stannite Cu2CdGeSe4 (I-42m)
functional: PBEsol+D3
remark: doubtful: it includes the strain energy of another functional's geometry
E_form: -0.3 eV atom⁻¹

SnIn4Te7 (P-3m1)
functional: DFT-LDA
E_form: -0.2 eV atom⁻¹

TiAl3-type Pt₃V
functional: AM05
E_form: -0.5 eV atom⁻¹
measured: formation enthalpy = -110 kJ/mol (direct synthesis calorimetry at 1473 K)

monoclinic C₄Ta₅Ti₃ (Cm)
functional: DFT (PBEsol)
E_form: -0.7 eV atom⁻¹

monoclinic Pb₂SSeSn₂Te₂ (Pm)
functional: r2SCAN+rVV10+SOC
E_form: -0.4 eV atom⁻¹

Ti2Rh (I4/mmm)
functional: rMS-RPBEl
E_form: -0.7 eV atom⁻¹

hexagonal C₂GaGeV₄ (P6̄m2)
functional: r2SCAN-L
E_form: -0.5 eV atom⁻¹

monoclinic Al₂In₂S₃Te₃ (Cm)
functional: rVV10
E_form: -0.5 eV atom⁻¹

rock-salt BeO
functional: DFT (PBEsol)
E_form: -2.4 eV atom⁻¹
measured: BeO (P63mc): formation enthalpy = -143.1 kcal/mol (298 K)

ReTe2 (P63/mmc)
functional: TM
remark: doubtful: it includes the strain energy of another functional's geometry
E_form: 0.2 eV atom⁻¹

monoclinic Cu₂HgSSe₃Si (Cm)
functional: hybrid DFT (HSE06)
E_form: -0.4 eV atom⁻¹

orthorhombic Fe₂Ge₄IrRuSr₂ (C222)
functional: DFT (r2SCAN)
E_form: -0.4 eV atom⁻¹

HfNb2C2 (Immm)
functional: PET-MAD-S 1.6 (machine-learned potential)
E_form: -0.8 eV atom⁻¹

rock-salt ClRb (Fm3̄m)
functional: DFT (r2SCAN)
E_form: -2.2 eV atom⁻¹
measured: formation enthalpy = -435.4 kJ/mol (B1, 298.15 K)

monoclinic BiLi₂Te₄Y (P2/m)
functional: BEEF-vdW
E_form: -0.9 eV atom⁻¹

orthorhombic Ge₄IrMn₂RuY₂ (C222)
functional: PET-OMat-S (machine-learned potential)
E_form: -0.6 eV atom⁻¹

tetragonal Al₆NiPtRh₄ (I4/mmm)
functional: OFR2
remark: doubtful: it includes the strain energy of another functional's geometry
E_form: -1.0 eV atom⁻¹

TlAgSe (P4/nmm)
functional: hybrid DFT (HSE06)
E_form: -0.3 eV atom⁻¹
measured: TlAgSe (phase not stated): formation enthalpy = -75.8 kJ/mol (298 K, EMF)

tetragonal Si₂V₃ (P4/mbm)
functional: rMS-RPBEl
E_form: -0.5 eV atom⁻¹

CrPb2 (I4/mmm)
functional: LAK
remark: not the ground state
E_form: 0.3 eV atom⁻¹

tetragonal AsBr₂ISr₃ (P4/mmm)
functional: DFT (PBEsol)
E_form: -1.8 eV atom⁻¹

monoclinic FLuO₃Se (P2₁/m)
functional: hybrid DFT (HSE06)
E_form: -2.5 eV atom⁻¹

AlVO4 (F-43m)
functional: DFT (PBEsol)
E_form: -2.6 eV atom⁻¹

orthorhombic NO₄Rb₂Tl (Imm2)
functional: MACE-MPA-0 (machine-learned potential)
E_form: -0.8 eV atom⁻¹

orthorhombic Mo₂NiPt (Pmm2)
functional: PET-OMat-S (machine-learned potential)
E_form: -0.2 eV atom⁻¹

SrAg2P2 (I4/mmm)
functional: SOGGA
E_form: -0.5 eV atom⁻¹

rhombohedral AlCHf₂ (R3m)
functional: RPA@r2SCAN
E_form: -0.7 eV atom⁻¹

hexagonal Cu₃N (P6₃22)
functional: vdW-DF-C09
E_form: 0.2 eV atom⁻¹
measured: Cu3N (Pm-3m): formation enthalpy = 17.8 kcal/mol (298 K)

GaAl4As3Sb2 (R3m)
functional: DFT (r2SCAN)
E_form: -0.4 eV atom⁻¹

orthorhombic GaIn₃S₄ (Cmcm)
functional: DFT (r2SCAN)
E_form: -0.7 eV atom⁻¹

cubic Hf₃Sb (Pm3̄n)
functional: hybrid DFT (HSE06)
E_form: -0.3 eV atom⁻¹

triclinic CuGaHg₂S₃Se (P1)
functional: PET-OMAD-S (machine-learned potential)
E_form: -0.4 eV atom⁻¹